DFT results

DFT-r2SCAN gives V2MoO8 [#35] (-0.75% uniaxial strain along [010]) (remark: doubtful: two programs disagree under PBEsol) a c-axis lattice parameter of 4.168 Å. Measurements on V2MoO8 (Cmm2) find a = 3.62, b = 19.4, c = 4.13 Å (diffraction, on the paper's own axes). DFT-r2SCAN gives rhombohedral Al4C3 [R-3m] (-1.5% biaxial strain in the (11-20) plane) a c-axis lattice parameter of 24.55 Å, a D_calc of 3.056 g/cc, an average nearest-neighbor distance ⟨dNN⟩ of 1.940 Å, a shortest C–neighbor distance in the first coordination shell of 1.892 Å, a longest center-to-vertex distance in the C coordination polyhedron of 2.166 Å and a strain component in the direction normal to (11-20) of 0.789 %. As measured, unstrained Al4C3 (R-3m) has a = 3.33, c = 24.89 Å (X-ray diffraction) and a density of 3 g/cm³ (X-ray density, X-ray diffraction). DFT-r2SCAN predicts that Al2CO [#122] (+1% uniaxial strain along [100]) has a c-axis lattice parameter of 9.158 Å, a D_calc of 3.047 g/cc, an average nearest-neighbor distance ⟨dNN⟩ of 1.922 Å, a shortest Al–neighbor distance in the first coordination shell of 1.909 Å, a longest center-to-vertex distance in the Al coordination polyhedron of 1.967 Å and a mean transverse normal strain of -0.385 %. In experiments on unstrained Al2CO (wurtzite type, P63mc), the density is 3.09 g/cm³ (X-ray density, x-ray diffraction). DFT-HSE06 gives InAsO4 [#82] (remark: doubtful: two programs disagree under PBEsol) a c-axis lattice parameter of 7.861 Å. DFT-r2SCAN gives HGaO2 [#160] (remark: doubtful: two programs disagree under PBEsol) a c-axis lattice parameter of 13.61 Å. DFT-r2SCAN predicts that HfPd [#51] has a c-axis lattice parameter of 5.027 Å, a D_calc of 13.01 g/cc and an average nearest-neighbor distance ⟨dNN⟩ of 2.805 Å. DFT-r2SCAN predicts that BeCd3S2Se2 [#160] (-0.5% biaxial strain in the (10-10) plane) has a c-axis lattice parameter of 40.29 Å, a D_calc of 4.912 g/cc, an average nearest-neighbor distance ⟨dNN⟩ of 2.411 Å, a shortest Cd–neighbor distance in the first coordination shell of 2.510 Å, a longest center-to-vertex distance in the Cd coordination polyhedron of 2.620 Å and a strain component in the direction normal to (10-10) of 0.572 %. DFT-HSE06 predicts that Be2SnSiAs4 [#82] (-1.6% biaxial strain in the (110) plane) has a c-axis lattice parameter of 10.78 Å, a D_calc of 4.832 g/cc, an average nearest-neighbor distance ⟨dNN⟩ of 2.288 Å, a shortest Si–neighbor distance in the first coordination shell of 2.357 Å, a longest center-to-vertex distance in the Si coordination polyhedron of 2.372 Å and a strain component in the direction normal to (110) of 0.787 %. r2SCAN+D3(BJ) gives HfH2S2 [#12] (remark: doubtful) a c-axis lattice parameter of 8.393 Å. DFT-r2SCAN predicts that MgCdSi2As4 [I-4] (-2.4% uniaxial strain along [110]) has a c-axis lattice parameter of 10.98 Å, a D_calc of 4.363 g/cc, an average nearest-neighbor distance ⟨dNN⟩ of 2.417 Å, a shortest Mg–neighbor distance in the first coordination shell of 2.585 Å, a longest center-to-vertex distance in the Mg coordination polyhedron of 2.602 Å and a mean transverse normal strain of 0.762 %. DFT-r2SCAN gives CsBe4P3 [#123] (+2% uniaxial strain along [100]) a c-axis lattice parameter of 10.06 Å, a D_calc of 3.133 g/cc, an average nearest-neighbor distance ⟨dNN⟩ of 2.368 Å, a shortest Be–neighbor distance in the first coordination shell of 2.159 Å, a longest center-to-vertex distance in the Be coordination polyhedron of 2.802 Å and a mean transverse normal strain of -0.264 %. DFT-r2SCAN gives Y6Co4NiPd [#139] (-1.2% uniaxial strain along [100]) a c-axis lattice parameter of 20.41 Å, a D_calc of 6.582 g/cc, an average nearest-neighbor distance ⟨dNN⟩ of 2.909 Å, a shortest Pd–neighbor distance in the first coordination shell of 2.954 Å, a longest center-to-vertex distance in the Pd coordination polyhedron of 2.983 Å and a mean transverse normal strain of 0.319 %.